First-principles data

Q: What does r2SCAN+rVV10 give for tetragonal SnZnO₂ (space group P4mm, No. 99)?
A: The theoretical minimum direct band gap is 2.018 eV.

Task: estimate the DFT-PBEsol result for orthorhombic InGaPBi (space group Pmm2, No. 25).
Answer: lowest Γ-point phonon frequency excluding acoustic modes (imaginary reported as negative) 24.68 1/cm

Q: What does DFT-PBEsol give for tetragonal InGa₅Al₂N₈ (space group I4̄m2, No. 119) (-0.5% biaxial strain in the (001) plane)?
A: The atomic volume is 11.6 Å3/atom.

Q: What does DFT-PBEsol give for tetragonal TaSbS₅ (space group I4mm, No. 107)?
A: The atomic volume is 33.0 Å3/atom.

Task: estimate the PET-OMat-S (machine-learned potential) result for trigonal Ta₄CN (space group P3̄, No. 147) (remark: without LO-TO splitting).
Answer: highest Γ-point phonon frequency 675 1/cm

Q: What does rev-vdW-DF2 give for 1T-TiSe2 (space group P-3m1) (+1.6% biaxial strain in the (0001) plane, other dimensions held)?
A: The lowest Γ-point phonon frequency excluding acoustic modes (imaginary reported as negative) is 136.6 1/cm.

Task: estimate the RPBE result for rhombohedral K₂ClI (space group R3̄m, No. 166).
Answer: atomic volume 42.7 Å3/atom

Task: estimate the DFT (LDA) result for orthorhombic GeWO₅ (space group Pmma, No. 51) (+1.5% uniaxial strain along [100]).
Answer: strain energy per atom 2.210 meV/atom and uniaxial stress (tension positive) 4.353 GPa

Q: What does DFT-PBEsol give for trigonal MgZnO₂ (space group P3m1, No. 156) (+3% biaxial strain in the (0001) plane, other dimensions held)?
A: The strain energy per atom is 19.00 meV/atom and the average in-plane normal stress (+ tensile, − compressive) is 8.296 GPa.

Q: What does DFT (LDA) give for rhombohedral Sn₃PO₄F₃ (space group R3, No. 146) (-1% biaxial strain in the (0001) plane)?
A: The theoretical minimum direct band gap is 3.605 eV.
As measured, Sn3PO4F3 (R3) has an optical gap of 4.31 eV (at room temperature, by diffuse reflectance, on a powder).

Q: What does DFT (r2SCAN) give for cubic barium titanate (+1.5% biaxial strain in the (001) plane, other dimensions held) (remark: doubtful)?
A: The harmonic average of the effective mass of holes over crystal directions is 1.148 m_0.

Q: What does TPSS give for orthorhombic Ti₃VO₈ (space group Cmmm, No. 65) (+2.4% biaxial strain in the (001) plane, other dimensions held)?
A: The magnetic moment is 0.08 μ_B/atom.

Task: estimate the vdW-DF-cx result for vacancy-ordered double perovskite cesium hexachlorostannate (space group Fm3̄m, No. 225) (+2.4% biaxial strain in the (001) plane, other dimensions held).
Answer: strain energy per atom 2.985 meV/atom and average in-plane normal stress (+ tensile, − compressive) 0.564 GPa

Task: estimate the DFT (r2SCAN) result for fcc cobalt.
Answer: elastic stiffness coefficient c12 170.7 GPa, elastic stiffness coefficient c44 159.8 GPa, highest spin moment of any atom 1.909 μB, Poisson's ratio (Voigt–Reuss–Hill average) 0.285, aggregate compressional wave velocity V_P 6.190 km/s and polycrystalline transverse sound velocity 3.395 km/s
In experiments on Co (Fm-3m), the C12 is 160 GPa (298 K), the C44 is 92 GPa (298 K) and the Poisson's ratio is 0.337 (β (fcc), 298 K). In experiments on Co (P63/mmc), the longitudinal speed of sound is 5.88 km/s (293 K) and the transverse speed of sound is 3000 m/s, or 3 km/s. In experiments on Co (cubic close-packed (fcc), nanocrystalline, Fm-3m), the ordered moment is 1.8 μB (film, 21.6 nm, for Co, 300 K, SQUID magnetometry).

Task: estimate the DFT-PBE result for tetragonal Ga₂AlP₃ (space group I4̄m2, No. 119) (+1.5% biaxial strain in the (001) plane, other dimensions held).
Answer: strain energy per atom 5.161 meV/atom and average in-plane normal stress (+ tensile, − compressive) 2.585 GPa

Task: estimate the HSEsol result for rhombohedral InSb₃Se₆ (space group R3m, No. 160).
Answer: theoretical band-gap energy 0.24 eV